Simulation summary

r2SCAN with spin–orbit coupling run on K3MoO3(PO4) (#12), holes (remark: The holes are so heavy that they may hop rather than move in bands, which the calculation assumes) finished: Seebeck coefficient at 900 K and a carrier concentration of 1e+18 cm⁻³ = 784 μV K⁻¹, Seebeck coefficient at 900 K and a carrier concentration of 1e+19 cm⁻³ = 586 μV K⁻¹, Seebeck coefficient at 900 K and a carrier concentration of 1e+20 cm⁻³ = 387 μV K⁻¹, Seebeck coefficient at 900 K and a carrier concentration of 1e+21 cm⁻³ = 186 μV K⁻¹
r2SCAN+rVV10 run on CsBi2CuS4 (#36) finished: V/N = 26 A^3/atom; vs experiment: volume 26.35 Å³/atom (diffraction)